Within DFT (r2SCAN), Co2HfPa in I4/mmm, No. 139 is found to have a volume of 17 Å³ per atom.

Within DFT (r2SCAN), Ga2CuRh in Cmme, No. 67 is found to have a volume of 13 Å³ per atom.

Within r2SCAN+D4, Ge8Se7S in P-1, No. 2 is found to have a volume of 24 Å³ per atom.

Rh2Ac5O12 in C2/m, No. 12 was studied in DFT (r2SCAN), where its volume equals 17 Å³ per atom.

Cd4Te3Se in P-43m, No. 215 was studied in r2SCAN+rVV10, where its volume equals 33 Å³ per atom.

Pd4As in P-421c, No. 114 was studied in DFT (r2SCAN), where its volume equals 15 Å³ per atom.

Within DFT (r2SCAN), LaYMg4 in F-43m is found to have a volume of 27 Å³ per atom.

sillimanite (Al2SiO5) in Pnma, No. 62 was studied in DFT (r2SCAN), where its volume equals 10 Å³ per atom. When Al2SiO5 (Pnma) is measured, the volume is 10.38 Å³/atom (298 K, diffraction).

Y4AsS3 in I4/mmm, No. 139 was studied in DFT (r2SCAN), where its volume equals 22 Å³ per atom.

ilmenite-type ZnTiO3 in R-3 was studied in r2SCAN+U, where its volume equals 10 Å³ per atom.

GaMg2SbO6 in R3, No. 146 was studied in DFT (r2SCAN), where its volume equals 11 Å³ per atom.

MnMo2B2 in P4/mbm, No. 127 was studied in DFT (r2SCAN), where its volume equals 11 Å³ per atom.

defect chalcopyrite Ga2HgS4 was studied in DFT (r2SCAN), where its volume equals 23 Å³ per atom. As measured, Ga2HgS4 (I-4) has a volume of 22.21 Å³/atom (diffraction).

Ta3C2 in P-3m1 was studied in DFT (r2SCAN), where its volume equals 13 Å³ per atom.

KCuZrTe3 in Cmcm was studied in DFT (r2SCAN), where its volume equals 30 Å³ per atom.

Sc4SiSe3 in I4/mmm, No. 139 was studied in DFT (r2SCAN), where its volume equals 20 Å³ per atom.

MgAl2O4 spinel in Fd-3m was studied in DFT (r2SCAN), where its volume equals 9 Å³ per atom. As measured, it has a volume of 9.87 Å³/atom (diffraction).

Within DFT (r2SCAN), ZnAg2SiSe4 in Pc, No. 7 is found to have a volume of 24 Å³ per atom.

Within hybrid DFT (HSE06), Ti2ThO6 in C2/c, No. 15 is found to have a volume of 12 Å³ per atom. When Ti2ThO6 (C2/c) is measured, the volume is 12.07 Å³/atom (diffraction).

Within DFT (r2SCAN), Cd2Si2As3P in C2, No. 5 is found to have a volume of 23 Å³ per atom.

Within hybrid DFT (HSE06), dolomite-type BaSnB2O6 is found to have a volume of 13 Å³ per atom.

Bi4Au4Cs in P42/nmc, No. 137 was studied in r2SCAN+rVV10, where its volume equals 28 Å³ per atom.

Hf3Sc2Ge4 in Pnma, No. 62 was studied in DFT (r2SCAN), where its volume equals 19 Å³ per atom.

Os6Ca4O19 in I23, No. 197 was studied in DFT (r2SCAN), where its volume equals 13 Å³ per atom.

HgTeI in C2/m, No. 12 was studied in r2SCAN+rVV10, where its volume equals 37 Å³ per atom.

Within DFT (r2SCAN), Sn2GaPd8 in P4/mmm, No. 123 is found to have a volume of 16 Å³ per atom.

MgAgAs in Pnma was studied in DFT (r2SCAN), where its volume equals 19 Å³ per atom. In experiments on MgAgAs (F-43m), the volume is 20.25 Å³/atom (diffraction).

Within DFT (r2SCAN), MoCr3La2Sr2O12 in C2/m, No. 12 is found to have a volume of 12 Å³ per atom.

Fe3Co4Ge2 in P-3m1 was studied in DFT (r2SCAN), where its volume equals 12 Å³ per atom.

Sb3Se2S in P-3m1 was studied in vdW-DF-cx, where its volume equals 26 Å³ per atom.

Within r2SCAN+U+rVV10, Mo2MgO4 in Fd-3m, No. 227 is found to have a volume of 12 Å³ per atom.

Within DFT (r2SCAN), Cd2AuAg in Fm-3m, No. 225 is found to have a volume of 19 Å³ per atom. Experiment gives Cd2AuAg (Fm-3m) a volume of 18.35 Å³/atom (diffraction).